* PdAu$_2$Sn$_4$ (R-3m, #166), +2% axial strain in the [0001] direction: r²SCAN average DOS within approximately ±0.2 eV of the Fermi level 0.395 states/eV per atom, E(ε) − E(0) 1.806 meV per atom, uniaxial stress (+ tensile, − compressive) 1.325 GPa
* AuGeSiP$_3$ (Cm, #8), same cell size and shape as AgGeSiP$_3$: GGA-PBEsol average DOS within approximately ±0.2 eV of the Fermi level 0.130 states/eV per atom
* MoPt$_2$ (Immm, #71), -0.5% axial strain in the [100] direction: GGA-PBEsol average DOS within approximately ±0.2 eV of the Fermi level 0.610 states/eV per atom, average Fermi velocity 5.356 10⁵ m/s, E(ε) − E(0) 0.446 meV per atom, uniaxial stress (+ tensile, − compressive) -1.986 GPa
* Mo (molybdenum), (110)-plane biaxial strain: -1.6%: r²SCAN average DOS within approximately ±0.2 eV of the Fermi level 0.571 states/eV per atom, average Fermi velocity 8.425 10⁵ m/s, isotropically averaged Drude plasma energy 8.850 eV, bulk resistivity × MFP, directional mean 6.089 10⁻¹⁶ Ω m², E(ε) − E(0) 12.39 meV per atom, ⟨σ$_∥$⟩ (tension positive) -8.321 GPa; vs measured: Mo (Im-3m): product of resistivity and mean free path = 6.2 10⁻¹⁶ Ω m² (film, 295 K, by Fuchs' model, Fuchs-Sondheimer fit of resistivity against thickness); unstrained Mo (Im-3m): plasma energy = 7.5 eV
* TaNb$_4$ (I4/mmm, #139), same cell size and shape as TaMo$_4$: vdW-DF-cx average DOS within approximately ±0.2 eV of the Fermi level 1.328 states/eV per atom
* TiAg (Pmma, #51): HSE average DOS within approximately ±0.2 eV of the Fermi level 0.583 states/eV per atom, spin polarization near E$_F$ -8.99 %, maximum local spin moment 1.278 μB
* TiMoSi$_2$ (Pmm2, #25): LDA average DOS within approximately ±0.2 eV of the Fermi level 0.461 states/eV per atom, average Fermi velocity 5.185 10⁵ m/s
* AgIr$_7$ (P4/mmm, #123), -1.5% biaxial strain parallel to (110), zero out-of-plane strain: GGA-PBEsol average DOS within approximately ±0.2 eV of the Fermi level 0.817 states/eV per atom, E(ε) − E(0) 15.28 meV per atom, ⟨σ$_∥$⟩ (tension positive) -11.93 GPa
* SnGe$_3$ (P3m1, #156), -3% axial strain in the [11-20] direction: HSEsol average DOS within approximately ±0.2 eV of the Fermi level 0.028 states/eV per atom
* Hf$_2$InN (R-3m, #166): mBEEF average DOS within approximately ±0.2 eV of the Fermi level 0.366 states/eV per atom, average Fermi velocity 4.690 10⁵ m/s
* BaPt2Li4 (I4/mmm), on the lattice of BaPt2Au4: LDA average DOS within approximately ±0.2 eV of the Fermi level 0.612 states/eV per atom
* Ti2AgAl3 (Cmmm): HSE12 average DOS within approximately ±0.2 eV of the Fermi level 0.230 states/eV per atom, isotropic shear modulus μ (Hill approximation) 77.41 GPa, isotropic Young's modulus in the Voigt–Reuss–Hill (VRH) scheme 190.9 GPa, Poisson's ratio (Voigt–Reuss–Hill average) 0.233, longitudinal sound speed in the polycrystalline material 6.724 km/s, transverse elastic wave velocity in the polycrystal 3.968 km/s
* PdAuIn (Imma, #74), same cell size and shape as NiAuIn: GGA-PBEsol average DOS within approximately ±0.2 eV of the Fermi level 0.347 states/eV per atom
* ScZr$_2$Zn (I-4m2, #119): LDA average DOS within approximately ±0.2 eV of the Fermi level 1.055 states/eV per atom, average Fermi velocity 2.673 10⁵ m/s
* HfCr$_2$N (P4/nmm, #129): optB88-vdW average DOS within approximately ±0.2 eV of the Fermi level 0.545 states/eV per atom
* Ti$_2$TaLi (P4/mmm, #123): OFR2 average DOS within approximately ±0.2 eV of the Fermi level 1.204 states/eV per atom, average Fermi velocity 2.448 10⁵ m/s
* WCuSe$_2$ (P6$_3$mc, #186): LDA average DOS within approximately ±0.2 eV of the Fermi level 0.404 states/eV per atom
* GaBiSe4 (Cmmm): PBEsol+D3(BJ) average DOS within approximately ±0.2 eV of the Fermi level 0.732 states/eV per atom
* Ti$_2$Ir (I4/mmm, #139): LDA+SOC average DOS within approximately ±0.2 eV of the Fermi level 0.447 states/eV per atom, average Fermi velocity 4.327 10⁵ m/s
* Sc$_2$O$_2$Te (P-3m1, #164): AM05 average DOS within approximately ±0.2 eV of the Fermi level 0.125 states/eV per atom
* Cr3Si-type V$_3$Ge, -1.2% axial strain in the [110] direction: GGA-PBEsol average DOS within approximately ±0.2 eV of the Fermi level 1.511 states/eV per atom, E(ε) − E(0) 0.058 meV per atom, uniaxial stress (+ tensile, − compressive) -1.150 GPa
* TaNb2Mn (Immm), on the lattice of HfNb2Mn: TM average DOS within approximately ±0.2 eV of the Fermi level 0.634 states/eV per atom, average Fermi velocity 4.835 10⁵ m/s
* InGaSbP (P4/nmm, #129): GGA-PBEsol (remark: doubtful) average DOS within approximately ±0.2 eV of the Fermi level 0.338 states/eV per atom
* Ga$_2$AlN$_2$Sb (Cm, #8): AM05 average DOS within approximately ±0.2 eV of the Fermi level 0.213 states/eV per atom
* AuSi (Immm, #71): AM05 average DOS within approximately ±0.2 eV of the Fermi level 0.274 states/eV per atom, average Fermi velocity 7.624 10⁵ m/s
* FeAgNi (I4mm), on the lattice of FeRhNi: GGA-PBEsol average DOS within approximately ±0.2 eV of the Fermi level 0.878 states/eV per atom, average Fermi velocity 3.214 10⁵ m/s, spin polarization near E$_F$ -64.69 %, maximum local spin moment 2.577 μB
* A15 Nb$_3$In, 12 GPa: HSE (remark: doubtful: differences from other cells or methods may come from unequal k-meshes, smearings or other settings) average DOS within approximately ±0.2 eV of the Fermi level 1.163 states/eV per atom
* A15 Nb3Ge (Pm-3n), +1.5% uniaxial strain along [110]: LDA average DOS within approximately ±0.2 eV of the Fermi level 1.337 states/eV per atom, E(ε) − E(0) 1.448 meV per atom, uniaxial stress (+ tensile, − compressive) 2.595 GPa
* TiCuGaAl (Pmmm, #47), same cell size and shape as HfCuGaAl: GGA-PBEsol average DOS within approximately ±0.2 eV of the Fermi level 0.478 states/eV per atom, average Fermi velocity 4.456 10⁵ m/s, isotropically averaged Drude plasma energy 4.373 eV, bulk resistivity × MFP, directional mean 14.20 10⁻¹⁶ Ω m²
* MnCoPtNi (Pmmm, #47), (001)-plane biaxial strain: -1.5%: MVS average DOS within approximately ±0.2 eV of the Fermi level 0.885 states/eV per atom, average Fermi velocity 3.441 10⁵ m/s, spin polarization near E$_F$ -62.24 %, maximum local spin moment 3.664 μB
* Nb2AsP (R3m), on the lattice of Hf2AsP: LDA average DOS within approximately ±0.2 eV of the Fermi level 0.881 states/eV per atom, average Fermi velocity 4.050 10⁵ m/s
* TiNbMo (Imma, #74): HSEsol average DOS within approximately ±0.2 eV of the Fermi level 0.925 states/eV per atom